Relaxed structures from a DFT study of Cu on Ti's site in TiO2 (P42/mnm)

They can include metastable forms and reference structures, such as a clean host or a free molecule. Learned potentials proposed many of the starting structures, and made any amorphous part.

A periodic cell (CuO52Ti25, charge +1, atomic moments summing to 1.9 μB), relaxed in r2SCAN with forces of up to 0.19 eV/Å left:
78
Lattice="9.1927 0 -2.9531 0 4.5963 -8.8593 4.5963 9.1927 0" pbc="T T T"
O 8.293 5.561 -10.277
Ti 6.929 6.913 -10.327
O 10.09 8.206 -10.342
O 8.318 10.053 -10.325
Ti 11.484 11.481 -10.283
O 10.083 12.881 -10.322
Ti 9.217 4.622 -8.905
Ti 4.602 4.672 -8.882
O 3.104 7.701 -8.866
Ti 4.557 9.202 -8.893
O 5.959 10.632 -8.896
O 12.372 12.397 -8.855
O 5.986 6.002 -8.839
O 10.63 6.011 -8.845
O 7.782 7.801 -8.836
Ti 9.235 9.113 -8.797
O 10.578 10.57 -8.838
O 7.834 12.366 -8.849
O 0.866 3.678 -7.351
O 5.493 3.733 -7.379
O 3.664 5.507 -7.389
O 8.277 5.503 -7.367
Ti 6.883 6.873 -7.36
O 5.468 8.285 -7.388
O 3.677 10.057 -7.372
O 8.277 10.066 -7.401
O 12.872 10.125 -7.397
Ti 6.863 11.558 -7.44
Ti 11.414 11.555 -7.382
O 10.1 8.275 -7.349
Ti 11.45 6.833 -7.247
Ti 2.446 7.016 -7.185
O 3.202 3.208 -5.943
O 7.785 3.192 -5.909
Ti 4.566 4.587 -5.887
Ti 9.098 4.587 -5.917
O 5.974 6.015 -5.885
O 10.574 5.974 -5.871
O 7.769 7.803 -5.889
Ti 4.693 9.237 -5.941
Ti 9.139 9.274 -5.888
O 6.007 10.591 -5.926
O 10.554 10.616 -5.912
O 3.234 7.823 -5.82
Ti 2.254 2.349 -4.461
Ti 6.889 2.257 -4.404
O 10.076 3.621 -4.419
O 0.901 3.722 -4.435
O 5.489 3.728 -4.418
O 3.688 5.492 -4.41
O 8.281 5.47 -4.41
Ti 11.464 6.914 -4.353
Ti 6.877 6.955 -4.434
O 5.491 8.322 -4.398
O 10.09 8.293 -4.442
O 8.294 10.099 -4.421
O 12.823 10.084 -4.444
O 1.378 1.445 -3.041
O 3.206 3.195 -2.981
Ti 9.251 4.542 -2.985
Ti 4.664 4.652 -2.95
Ti 9.224 9.172 -2.958
Ti 4.473 9.305 -3.026
O 6.011 1.394 -2.943
O 7.77 3.203 -2.947
O 10.57 5.961 -2.932
O 5.951 6.074 -2.887
O 12.338 7.74 -2.925
O 3.245 7.771 -2.901
O 7.812 7.786 -2.945
Cu 13.604 9.151 -2.907
Ti 2.356 2.331 -1.603
O 3.767 0.936 -1.513
O 5.474 3.7 -1.462
O 3.651 5.455 -1.459
Ti 7.071 6.79 -1.465
O 5.753 8.685 -1.365
O 1.502 0.656 -0.579

A periodic cell (CuO52Ti25, atomic moments summing to 1 μB), relaxed in r2SCAN with forces of up to 0.20 eV/Å left:
78
Lattice="9.1927 0 -2.9531 0 4.5963 -8.8593 4.5963 9.1927 0" pbc="T T T"
Ti 6.947 6.89 -10.332
O 10.087 8.204 -10.348
O 8.306 10.064 -10.327
Ti 11.492 11.48 -10.29
O 10.089 12.879 -10.322
O 8.277 5.553 -10.244
Ti 9.235 4.599 -8.909
Ti 4.599 4.67 -8.883
O 3.104 7.691 -8.866
Ti 4.587 9.202 -8.887
O 5.961 10.632 -8.893
O 7.836 12.372 -8.851
O 12.379 12.397 -8.861
O 5.976 6.011 -8.836
O 10.625 6.018 -8.841
O 7.781 7.805 -8.838
Ti 9.229 9.114 -8.804
O 10.574 10.568 -8.846
O 5.495 3.74 -7.395
O 3.658 5.498 -7.386
O 8.289 5.516 -7.366
Ti 6.887 6.871 -7.363
O 5.471 8.284 -7.391
O 10.109 8.276 -7.354
O 8.284 10.048 -7.407
O 3.682 10.063 -7.376
O 12.875 10.126 -7.408
Ti 11.415 11.547 -7.391
Ti 6.873 11.557 -7.416
Ti 11.451 6.832 -7.253
O 0.971 3.638 -7.215
Ti 2.441 7.009 -7.189
O 3.264 3.169 -5.916
O 7.75 3.242 -5.935
Ti 4.57 4.579 -5.889
Ti 9.091 4.591 -5.923
O 5.981 6.007 -5.891
O 10.574 5.979 -5.873
O 7.774 7.801 -5.888
Ti 4.694 9.249 -5.932
Ti 9.143 9.269 -5.891
O 6.038 10.556 -5.907
O 10.514 10.645 -5.937
O 3.232 7.821 -5.831
O 12.769 10.165 -4.603
O 10.104 8.293 -4.45
Ti 2.269 2.348 -4.439
Ti 6.886 2.269 -4.422
O 10.068 3.617 -4.42
O 0.911 3.717 -4.409
O 5.492 3.748 -4.41
O 3.681 5.489 -4.414
O 8.28 5.472 -4.404
Ti 6.864 6.961 -4.432
O 5.489 8.305 -4.423
O 8.305 10.086 -4.412
Ti 11.473 6.906 -4.35
O 1.394 1.422 -3.054
O 3.206 3.182 -2.963
Ti 9.239 4.545 -2.989
O 7.817 7.782 -2.952
Ti 9.235 9.173 -2.96
Ti 4.479 9.295 -3.005
O 6.017 1.391 -2.949
O 7.773 3.197 -2.948
Ti 4.656 4.647 -2.947
O 10.567 5.954 -2.932
O 5.94 6.083 -2.882
O 12.327 7.736 -2.923
O 3.253 7.757 -2.903
Cu 13.537 9.176 -2.901
Ti 2.332 2.298 -1.572
O 3.773 0.924 -1.52
O 5.475 3.703 -1.465
O 3.65 5.451 -1.452
Ti 7.06 6.82 -1.458
O 5.714 8.71 -1.348
O 1.44 0.716 -0.579

A periodic cell (CuO52Ti25, atomic moments summing to 2.8 μB), relaxed in r2SCAN with forces of up to 0.13 eV/Å left:
78
Lattice="9.1927 0 -2.9531 0 4.5963 -8.8593 4.5963 9.1927 0" pbc="T T T"
O 8.28 5.511 -10.306
Ti 6.919 6.874 -10.343
O 10.094 8.292 -10.333
O 8.298 10.093 -10.341
Ti 11.521 11.51 -10.347
O 10.095 12.89 -10.33
Cu 0.002 4.595 -8.858
Ti 4.604 4.601 -8.857
Ti 9.188 4.593 -8.901
O 1.397 5.989 -8.859
O 5.989 5.994 -8.854
O 10.591 5.992 -8.854
O 3.191 7.789 -8.86
O 7.795 7.802 -8.857
Ti 4.59 9.17 -8.852
Ti 9.197 9.212 -8.863
O 5.995 10.588 -8.86
O 10.591 10.593 -8.858
O 7.79 12.39 -8.858
O 12.392 12.394 -8.855
O 0.91 3.68 -7.351
O 5.496 3.695 -7.385
O 3.698 5.495 -7.379
O 8.292 5.503 -7.382
Ti 2.275 6.872 -7.39
Ti 6.911 6.898 -7.389
O 5.495 8.291 -7.381
O 10.097 8.292 -7.382
O 3.698 10.093 -7.379
O 8.293 10.092 -7.381
O 12.886 10.094 -7.384
Ti 6.872 11.503 -7.387
Ti 11.498 11.475 -7.381
O 3.205 3.197 -5.905
O 7.796 3.204 -5.914
Ti 4.607 4.593 -5.901
Ti 9.203 4.606 -5.924
O 5.998 5.993 -5.905
O 10.595 5.998 -5.906
O 3.199 7.791 -5.907
O 7.795 7.795 -5.907
Ti 4.589 9.185 -5.886
Ti 9.191 9.195 -5.911
O 5.997 10.585 -5.897
O 10.589 10.591 -5.907
O 12.883 10.109 -4.46
Ti 2.298 2.313 -4.431
Ti 6.922 2.286 -4.426
O 0.907 3.695 -4.428
O 5.5 3.697 -4.43
O 10.095 3.696 -4.432
O 3.697 5.496 -4.431
O 8.299 5.498 -4.43
Ti 2.303 6.894 -4.43
Ti 6.883 6.893 -4.425
Ti 11.518 6.914 -4.422
O 5.501 8.286 -4.429
O 10.095 8.293 -4.433
O 8.297 10.094 -4.428
O 1.401 1.395 -2.957
O 6.003 1.399 -2.954
O 3.202 3.196 -2.953
O 7.798 3.2 -2.952
Ti 9.204 4.615 -2.959
O 5.998 5.986 -2.955
O 10.601 6 -2.952
O 3.202 7.796 -2.958
O 7.804 7.795 -2.957
O 12.395 7.8 -2.953
Ti 9.187 9.186 -2.954
Ti 4.597 4.575 -2.946
Ti 4.609 9.192 -2.907
O 3.698 0.9 -1.482
Ti 2.273 2.278 -1.465
O 5.494 3.696 -1.47
O 3.699 5.497 -1.479
Ti 6.875 6.907 -1.469
O 5.513 8.276 -1.505

A periodic cell (CuO128Ti63, charge +1, atomic moments summing to 1.9 μB), relaxed in r2SCAN with forces of up to 0.16 eV/Å left:
192
Lattice="-9.1927 -9.1927 0 9.1927 -9.1927 0 0 -9.1927 11.8124" pbc="T T T"
Ti -4.536 -13.827 0.044
O -3.172 -12.398 0.002
O -5.932 -10.599 0.018
O -1.373 -10.601 -0.001
O 5.999 -7.8 0.009
O -1.38 -5.987 0
Cu 9.026 -9.238 0.054
O -0.883 -17.424 1.531
Ti -2.263 -16.101 1.48
O 0.915 -14.76 1.46
O -3.682 -14.682 1.493
O -5.488 -12.898 1.465
O -0.872 -12.906 1.475
O 3.69 -12.929 1.47
Ti -2.278 -11.489 1.48
Ti 2.308 -11.504 1.472
Ti 6.923 -11.473 1.475
Ti -6.916 -11.445 1.459
O -8.305 -10.113 1.513
O -3.666 -10.08 1.475
O 0.916 -10.097 1.466
O 5.5 -10.1 1.475
O -5.497 -8.284 1.462
O -0.887 -8.298 1.463
O 3.702 -8.299 1.47
Ti -2.276 -6.892 1.48
Ti 2.309 -6.892 1.466
O -3.711 -5.521 1.467
O 0.924 -5.48 1.461
O -0.888 -3.694 1.476
Ti 2.454 -15.971 1.657
Ti 0.03 -18.368 2.918
O 1.45 -16.975 2.947
Ti 4.695 -13.734 2.947
O -5.984 -10.582 2.947
O 3.208 -10.603 2.947
Ti -4.575 -9.205 2.946
Ti 0.002 -9.186 2.919
Ti 4.614 -9.192 2.946
O 1.407 -7.791 2.933
O -1.388 -5.992 2.946
O 3.212 -5.991 2.94
Ti 0.023 -4.586 2.945
O -3.194 -16.984 2.961
O -1.392 -15.178 2.962
O 3.24 -15.164 3.022
Ti -4.607 -13.751 2.953
Ti 0.009 -13.8 2.954
O -7.773 -12.393 2.957
O -3.182 -12.385 2.95
O 1.414 -12.408 2.952
O 6.013 -12.389 2.957
O -1.375 -10.596 2.951
O 7.797 -10.582 2.954
O -3.192 -7.788 2.95
O 0.921 -19.27 4.436
O -0.881 -17.477 4.441
O 3.705 -17.493 4.436
Ti -2.291 -16.087 4.431
O -3.681 -14.677 4.424
O 0.917 -14.7 4.436
O 5.506 -14.674 4.435
O -5.477 -12.873 4.433
O -0.879 -12.893 4.425
O 3.711 -12.879 4.419
O 8.305 -12.882 4.42
Ti -6.89 -11.478 4.426
Ti -2.284 -11.5 4.427
Ti 2.315 -11.497 4.423
Ti 6.929 -11.472 4.447
O -3.681 -10.095 4.423
O 0.915 -10.095 4.411
O 5.51 -10.098 4.425
O -0.887 -8.296 4.418
O 3.704 -8.298 4.419
Ti -2.293 -6.891 4.428
Ti 2.318 -6.885 4.388
O 0.909 -5.5 4.42
Ti 2.273 -16.139 4.532
O -1.379 -19.792 5.912
Ti -4.583 -18.379 5.894
Ti -0.008 -18.4 5.891
O -3.183 -16.983 5.906
O 1.402 -16.99 5.945
O -5.978 -15.183 5.866
O -1.375 -15.18 5.91
O 3.21 -15.188 5.915
Ti -9.176 -13.79 5.894
Ti -4.572 -13.794 5.894
Ti 0.025 -13.792 5.909
Ti 4.571 -13.745 5.894
O -7.786 -12.386 5.898
O -3.17 -12.386 5.915
O 1.408 -12.377 5.913
O 6.005 -12.387 5.907
O -5.973 -10.598 5.914
O -1.375 -10.588 5.897
O 3.2 -10.585 5.911
Ti -4.585 -9.198 5.904
Ti 0.034 -9.221 5.852
O -3.193 -7.789 5.9
O 1.408 -7.802 5.869
O -1.395 -5.986 5.9
Ti -6.89 -16.111 7.301
O -0.913 -8.271 7.346
O -0.889 -22.092 7.386
Ti -2.29 -20.7 7.399
Ti 2.31 -20.692 7.381
O -3.667 -19.289 7.365
O 0.916 -19.291 7.384
O -5.469 -17.485 7.37
O -0.882 -17.488 7.382
O 3.702 -17.49 7.381
Ti -2.268 -16.082 7.381
Ti 2.328 -16.069 7.431
Ti 6.861 -16.043 7.371
O -8.274 -14.683 7.359
O -3.679 -14.689 7.379
O 0.936 -14.661 7.402
O 5.499 -14.67 7.371
O -5.482 -12.9 7.379
O -0.88 -12.879 7.382
O 3.689 -12.887 7.399
Ti -2.26 -11.471 7.377
Ti 2.279 -11.443 7.392
O -3.662 -10.086 7.387
O 0.898 -10.064 7.388
Ti 0.009 -23.005 8.847
Ti -4.537 -18.382 8.843
Ti 0.017 -18.392 8.84
O -7.8 -16.953 8.764
O -3.152 -16.99 8.849
O 5.985 -16.975 8.84
O -5.973 -15.197 8.809
O 7.805 -15.197 8.847
Ti -4.539 -13.753 8.839
Ti 4.638 -13.799 8.844
O -3.185 -12.386 8.841
Ti -0.101 -9.07 8.786
O -3.184 -21.588 8.864
O 1.412 -21.606 8.859
O -1.379 -19.792 8.86
O 3.214 -19.798 8.86
Ti 4.604 -18.387 8.855
O 1.413 -16.977 8.866
O -1.375 -15.174 8.861
O 3.224 -15.188 8.874
Ti 0.02 -13.754 8.866
O 1.371 -12.29 8.923
O -1.328 -10.599 8.886
O 3.23 -10.575 8.86
Ti -6.822 -16.047 10.191
O 0.904 -23.955 10.345
O -0.873 -22.101 10.331
O 3.693 -22.118 10.331
Ti -2.267 -20.691 10.347
Ti 2.303 -20.702 10.328
O -3.667 -19.295 10.334
O 0.92 -19.292 10.329
O 5.507 -19.289 10.326
O -0.881 -17.487 10.331
O 3.702 -17.492 10.336
O 8.246 -17.502 10.311
O -5.403 -17.449 10.294
Ti -2.262 -16.078 10.331
Ti 6.901 -16.115 10.345
O -3.703 -14.711 10.332
O 0.932 -14.664 10.334
O 5.503 -14.688 10.329
O -0.909 -12.902 10.338
O 3.727 -12.888 10.34
Ti 2.309 -16.086 10.356
Ti -2.301 -11.491 10.353
Ti 2.466 -11.549 10.352
O 1.178 -9.689 10.45
O -7.677 -17.72 11.233
O -1.402 -24.379 11.806
Ti 0.021 -23.008 11.81
O 1.409 -21.605 11.808
O 3.213 -19.804 11.808
Ti -4.557 -18.353 11.795
Ti 0.02 -18.395 11.787
Ti 4.596 -18.394 11.81
O -3.168 -16.989 11.811
O 1.406 -16.983 11.809
O -6.08 -15.294 11.799
O 3.222 -15.191 11.809
Ti -4.593 -13.799 11.796
Ti 0.016 -13.771 11.805
O -3.215 -12.419 11.81
O 1.389 -12.327 11.772
O -1.439 -10.64 11.808

A periodic cell (CuO128Ti63, atomic moments summing to 1 μB), relaxed in r2SCAN with forces of up to 0.17 eV/Å left:
192
Lattice="-9.1927 -9.1927 0 9.1927 -9.1927 0 0 -9.1927 11.8124" pbc="T T T"
Ti -4.542 -13.815 0.048
O -3.171 -12.393 0.004
O -5.93 -10.588 0.021
O -1.371 -10.599 0.002
Cu 8.951 -9.203 0.048
O -3.166 -7.793 0.002
O 1.406 -7.786 0
O 5.999 -7.798 0
O -1.377 -5.983 0.003
O 3.221 -5.995 -0.001
O -3.223 -3.234 0.001
Ti -2.248 -16.117 1.474
O 0.913 -14.762 1.46
O -3.68 -14.683 1.49
O -5.471 -12.907 1.476
O -0.872 -12.907 1.474
O 3.686 -12.93 1.471
Ti -2.276 -11.489 1.485
Ti 2.308 -11.504 1.474
Ti 6.924 -11.474 1.47
Ti -6.912 -11.44 1.48
O -3.658 -10.079 1.475
O 0.918 -10.096 1.466
O 5.501 -10.096 1.476
O -5.498 -8.293 1.472
O -0.886 -8.296 1.465
O 3.705 -8.297 1.468
Ti -2.273 -6.89 1.483
Ti 2.312 -6.891 1.473
O -3.714 -5.523 1.469
O 0.926 -5.48 1.463
O -0.879 -3.688 1.482
O -0.9 -17.432 1.558
O -8.205 -10.147 1.645
Ti 2.448 -15.985 1.657
Ti 0.045 -18.39 2.908
O 3.209 -10.601 2.946
Ti 0.005 -9.186 2.928
Ti 4.617 -9.189 2.948
O -3.192 -7.786 2.95
O 1.409 -7.792 2.934
O -1.388 -5.985 2.945
O 3.216 -5.993 2.944
O -3.2 -16.98 2.968
O 1.445 -16.968 2.956
O -1.392 -15.174 2.967
O 3.236 -15.169 3.016
Ti -4.593 -13.764 2.951
Ti 0.006 -13.803 2.955
Ti 4.69 -13.732 2.952
O -7.746 -12.427 2.985
O -3.177 -12.385 2.956
O 1.411 -12.407 2.951
O 6.01 -12.391 2.96
O -5.929 -10.615 2.983
O -1.372 -10.598 2.954
O 7.8 -10.587 2.956
Ti -4.573 -9.218 2.951
Ti 0.036 -4.582 2.952
O 3.702 -17.496 4.438
Ti -2.279 -16.096 4.432
O -3.671 -14.683 4.433
O 0.918 -14.697 4.438
O 5.5 -14.671 4.433
O -5.465 -12.886 4.444
O -0.877 -12.893 4.428
O 3.704 -12.877 4.414
O 8.311 -12.877 4.421
Ti -6.874 -11.488 4.441
Ti -2.279 -11.498 4.437
Ti 2.308 -11.49 4.426
Ti 6.929 -11.473 4.445
O -3.666 -10.087 4.435
O 0.913 -10.09 4.41
O 5.513 -10.097 4.423
O -0.891 -8.289 4.411
O 3.705 -8.3 4.422
Ti -2.297 -6.884 4.422
Ti 2.318 -6.888 4.399
O 0.906 -5.508 4.427
O 0.935 -19.279 4.461
O -0.877 -17.478 4.458
Ti 2.274 -16.14 4.532
O -1.381 -19.789 5.912
Ti -4.58 -18.381 5.896
Ti -0.005 -18.401 5.884
O -3.178 -16.985 5.91
O 1.399 -16.983 5.948
O 5.99 -16.972 5.892
O -5.973 -15.185 5.865
O -1.369 -15.18 5.916
O 3.205 -15.185 5.916
O 7.791 -15.166 5.892
Ti -9.174 -13.789 5.898
Ti -4.564 -13.799 5.892
Ti 0.028 -13.789 5.911
Ti 4.564 -13.739 5.901
O -7.776 -12.395 5.91
O -3.169 -12.386 5.92
O 1.409 -12.378 5.91
O 6.003 -12.384 5.906
O -5.96 -10.605 5.927
O -1.376 -10.588 5.902
O 3.204 -10.584 5.907
Ti -4.584 -9.195 5.906
Ti 0.026 -9.204 5.866
O 1.411 -7.798 5.871
Ti -6.882 -16.103 7.317
O -0.92 -8.262 7.336
O -0.881 -22.076 7.378
Ti -2.288 -20.697 7.397
Ti 2.313 -20.694 7.392
O -3.665 -19.289 7.366
O 0.921 -19.292 7.392
O -5.461 -17.482 7.368
O -0.879 -17.487 7.391
O 3.688 -17.494 7.375
Ti -2.262 -16.084 7.382
Ti 2.326 -16.068 7.432
Ti 6.858 -16.039 7.362
O -8.278 -14.684 7.364
O -3.676 -14.695 7.386
O 0.938 -14.655 7.408
O 5.484 -14.656 7.363
O -5.482 -12.909 7.385
O -0.88 -12.879 7.383
O 3.679 -12.878 7.394
Ti -2.264 -11.472 7.388
Ti 2.266 -11.426 7.397
O -3.658 -10.078 7.392
O 0.901 -10.068 7.354
O -7.788 -16.969 8.747
Ti 0 -23.004 8.847
Ti -4.534 -18.377 8.845
Ti 0.02 -18.393 8.838
O 5.932 -16.935 8.814
O -5.979 -15.209 8.819
O 7.765 -15.136 8.816
Ti -4.551 -13.769 8.841
Ti 4.623 -13.782 8.845
O -3.193 -12.39 8.841
Ti -0.101 -9.073 8.807
O -3.184 -21.583 8.864
O 1.412 -21.604 8.865
O -1.378 -19.789 8.862
O 3.217 -19.798 8.865
Ti 4.605 -18.372 8.854
O -3.146 -16.99 8.852
O 1.411 -16.973 8.87
O -1.372 -15.17 8.865
O 3.22 -15.185 8.876
Ti 0.022 -13.746 8.87
O 1.359 -12.274 8.927
O -1.325 -10.611 8.887
O 3.225 -10.565 8.856
O 8.187 -17.411 10.147
Ti -6.844 -16.079 10.215
O 0.894 -23.958 10.337
O -0.871 -22.094 10.337
O 3.69 -22.123 10.334
Ti -2.267 -20.688 10.348
Ti 2.305 -20.701 10.331
O -3.665 -19.295 10.336
O 0.923 -19.29 10.334
O 5.51 -19.279 10.321
O -5.395 -17.454 10.296
O -0.879 -17.486 10.335
O 3.696 -17.491 10.342
Ti -2.256 -16.074 10.335
Ti 6.885 -16.09 10.327
O -3.704 -14.715 10.337
O 0.935 -14.657 10.336
O 5.485 -14.663 10.324
O -0.91 -12.902 10.345
O 3.712 -12.867 10.341
Ti 2.308 -16.082 10.36
Ti -2.306 -11.495 10.358
Ti 2.452 -11.515 10.361
O 1.134 -9.664 10.47
O -7.737 -17.653 11.23
O -1.402 -24.378 11.802
Ti 0.021 -23.01 11.81
O 1.411 -21.606 11.81
O 3.218 -19.806 11.81
O 7.737 -19.835 11.809
Ti -4.557 -18.351 11.796
Ti 0.02 -18.393 11.792
Ti 4.601 -18.39 11.809
O -6.085 -15.299 11.802
Ti -4.598 -13.806 11.799
Ti 0.027 -13.761 11.811
O 1.389 -12.32 11.779

A periodic cell (CuO52Ti25, charge +1, net moment 2 μB), relaxed in HSE06 with forces of up to 0.10 eV/Å left:
78
Lattice="9.1927 0 -2.9531 0 4.5963 -8.8593 4.5963 9.1927 0" pbc="T T T"
Ti 6.956 6.915 -10.325
O 10.09 8.211 -10.331
O 8.328 10.038 -10.325
Ti 11.488 11.474 -10.275
O 10.072 12.89 -10.318
O 8.278 5.565 -10.244
Ti 9.229 4.63 -8.912
Ti 4.613 4.698 -8.88
O 3.083 7.679 -8.866
Ti 4.572 9.234 -8.911
O 5.977 10.633 -8.894
O 7.83 12.355 -8.851
O 12.357 12.385 -8.858
O 5.978 6.016 -8.831
O 10.636 6.015 -8.842
O 7.775 7.799 -8.827
Ti 9.239 9.095 -8.772
O 10.581 10.573 -8.836
O 0.86 3.689 -7.351
O 5.488 3.735 -7.374
O 3.672 5.503 -7.384
O 8.277 5.498 -7.361
Ti 6.88 6.869 -7.35
O 5.468 8.294 -7.385
O 10.094 8.278 -7.352
O 3.686 10.056 -7.376
O 8.295 10.057 -7.391
O 12.877 10.116 -7.394
Ti 6.854 11.595 -7.449
Ti 11.391 11.573 -7.387
Ti 11.447 6.817 -7.234
Ti 2.457 7.029 -7.171
Ti 4.709 9.237 -5.969
O 3.193 3.209 -5.943
O 7.772 3.19 -5.911
Ti 4.556 4.583 -5.875
Ti 9.058 4.586 -5.915
O 5.982 6.021 -5.882
O 10.583 5.976 -5.884
O 7.761 7.797 -5.88
Ti 9.128 9.298 -5.881
O 6.008 10.595 -5.932
O 10.557 10.622 -5.909
O 3.232 7.822 -5.832
Ti 2.215 2.35 -4.469
O 12.824 10.075 -4.456
Ti 6.899 2.231 -4.394
O 10.07 3.622 -4.418
O 0.886 3.723 -4.441
O 5.482 3.731 -4.419
O 3.699 5.491 -4.407
O 8.296 5.455 -4.413
Ti 6.864 6.98 -4.436
O 5.483 8.329 -4.406
O 10.082 8.293 -4.434
O 8.299 10.089 -4.419
Ti 11.448 6.918 -4.34
Ti 4.445 9.313 -3.053
O 1.387 1.453 -3.046
O 3.196 3.189 -2.991
Ti 9.277 4.525 -2.999
Ti 4.7 4.66 -2.956
Ti 9.237 9.166 -2.954
O 6.011 1.402 -2.94
O 7.769 3.185 -2.944
O 10.567 5.949 -2.933
O 5.972 6.062 -2.889
O 12.313 7.714 -2.93
O 3.23 7.766 -2.902
O 7.805 7.776 -2.939
Cu 13.588 9.156 -2.903
Ti 2.382 2.359 -1.629
O 3.765 0.928 -1.511
O 5.469 3.714 -1.459
O 3.668 5.451 -1.46
Ti 7.123 6.746 -1.463
O 5.758 8.727 -1.357
O 1.507 0.629 -0.613

A periodic cell (CuO52Ti25, net moment 1 μB), relaxed in HSE06 with forces of up to 0.13 eV/Å left:
78
Lattice="9.1927 0 -2.9531 0 4.5963 -8.8593 4.5963 9.1927 0" pbc="T T T"
Ti 6.971 6.881 -10.329
O 10.086 8.216 -10.338
O 8.313 10.058 -10.323
Ti 11.493 11.473 -10.284
O 10.08 12.885 -10.317
O 8.278 5.544 -10.234
Ti 9.243 4.599 -8.908
Ti 4.608 4.68 -8.879
O 3.081 7.666 -8.864
Ti 4.613 9.228 -8.894
O 5.974 10.641 -8.887
O 7.824 12.37 -8.851
O 12.366 12.384 -8.865
O 5.977 6.018 -8.834
O 10.631 6.022 -8.832
O 7.779 7.794 -8.837
Ti 9.23 9.101 -8.788
O 10.579 10.575 -8.847
O 5.488 3.741 -7.392
O 3.668 5.49 -7.379
O 8.291 5.509 -7.361
Ti 6.886 6.867 -7.355
O 5.469 8.293 -7.394
O 10.104 8.282 -7.355
O 8.298 10.036 -7.402
O 3.691 10.061 -7.382
O 12.882 10.116 -7.415
Ti 6.875 11.574 -7.416
Ti 11.403 11.553 -7.394
O 0.98 3.638 -7.189
Ti 11.447 6.82 -7.237
Ti 2.447 7.018 -7.173
O 3.261 3.169 -5.913
O 7.735 3.242 -5.941
Ti 4.564 4.573 -5.883
Ti 9.063 4.586 -5.919
O 5.991 6.014 -5.892
O 10.581 5.982 -5.878
O 7.766 7.791 -5.885
Ti 4.713 9.262 -5.944
Ti 9.14 9.283 -5.888
O 6.045 10.559 -5.909
O 10.512 10.658 -5.94
O 3.23 7.814 -5.84
O 12.752 10.176 -4.646
Ti 6.882 2.267 -4.412
Ti 2.257 2.357 -4.427
O 10.059 3.621 -4.416
O 0.899 3.724 -4.408
O 5.483 3.752 -4.406
O 3.689 5.485 -4.409
O 8.295 5.455 -4.402
Ti 6.854 6.976 -4.434
O 5.486 8.306 -4.436
O 10.099 8.297 -4.446
O 8.316 10.076 -4.41
Ti 11.464 6.91 -4.349
O 1.398 1.431 -3.071
O 3.195 3.168 -2.96
Ti 9.255 4.535 -2.999
O 7.812 7.77 -2.953
Ti 9.242 9.17 -2.957
Ti 4.464 9.299 -3.02
O 6.022 1.394 -2.945
O 7.774 3.181 -2.942
Ti 4.673 4.658 -2.944
O 10.572 5.953 -2.937
O 5.956 6.079 -2.884
O 12.307 7.728 -2.927
O 3.245 7.755 -2.903
Cu 13.53 9.168 -2.914
Ti 2.339 2.298 -1.572
O 3.775 0.909 -1.518
O 5.47 3.716 -1.461
Ti 7.097 6.795 -1.46
O 3.666 5.451 -1.45
O 5.693 8.743 -1.369
O 1.408 0.731 -0.618

A periodic cell (CuO52Ti25, net moment 3 μB), relaxed in HSE06 with forces of up to 0.13 eV/Å left:
78
Lattice="9.1927 0 -2.9531 0 4.5963 -8.8593 4.5963 9.1927 0" pbc="T T T"
Ti 11.521 11.509 -10.351
O 8.287 5.507 -10.301
Ti 6.925 6.87 -10.343
O 10.088 8.299 -10.332
O 8.306 10.089 -10.339
O 10.088 12.896 -10.33
Cu 0.002 4.596 -8.859
Ti 4.608 4.601 -8.856
Ti 9.189 4.593 -8.908
O 1.41 6.001 -8.857
O 5.996 5.999 -8.854
O 10.599 5.998 -8.857
O 3.189 7.785 -8.86
O 7.789 7.796 -8.856
Ti 4.593 9.169 -8.855
Ti 9.199 9.212 -8.864
O 6.002 10.596 -8.86
O 10.597 10.598 -8.858
O 7.785 12.386 -8.858
O 12.385 12.386 -8.858
O 5.489 3.7 -7.382
O 3.705 5.488 -7.379
O 8.3 5.496 -7.38
Ti 2.278 6.875 -7.39
Ti 6.913 6.896 -7.391
O 5.489 8.297 -7.383
O 10.092 8.298 -7.382
O 3.707 10.086 -7.383
O 8.302 10.088 -7.383
O 12.893 10.087 -7.388
Ti 6.869 11.506 -7.388
Ti 11.5 11.473 -7.382
O 0.908 3.685 -7.346
O 3.198 3.192 -5.903
O 7.787 3.197 -5.914
Ti 4.606 4.595 -5.898
Ti 9.201 4.605 -5.923
O 6.006 6 -5.904
O 10.6 6.001 -5.908
O 3.194 7.789 -5.904
O 7.787 7.788 -5.908
Ti 4.591 9.186 -5.888
Ti 9.19 9.193 -5.913
O 6.007 10.592 -5.897
O 10.594 10.596 -5.908
O 12.886 10.103 -4.466
Ti 2.296 2.314 -4.43
Ti 6.926 2.282 -4.425
O 0.9 3.702 -4.424
O 5.491 3.7 -4.429
O 10.087 3.702 -4.429
O 3.702 5.491 -4.43
O 8.304 5.492 -4.429
Ti 2.303 6.894 -4.429
Ti 6.881 6.894 -4.423
Ti 11.515 6.911 -4.421
O 5.493 8.293 -4.432
O 10.088 8.301 -4.433
O 8.305 10.089 -4.43
O 1.408 1.402 -2.953
O 6.009 1.403 -2.953
O 3.196 3.191 -2.954
O 7.791 3.192 -2.952
Ti 9.2 4.616 -2.957
O 6.005 5.993 -2.955
O 10.604 6.003 -2.952
O 3.195 7.79 -2.955
O 7.798 7.789 -2.957
O 12.383 7.788 -2.955
Ti 9.184 9.185 -2.954
Ti 4.595 4.576 -2.946
Ti 4.608 9.194 -2.901
O 3.706 0.892 -1.482
Ti 2.272 2.28 -1.462
O 5.487 3.7 -1.473
O 3.705 5.491 -1.48
Ti 6.87 6.912 -1.468
O 5.506 8.281 -1.511
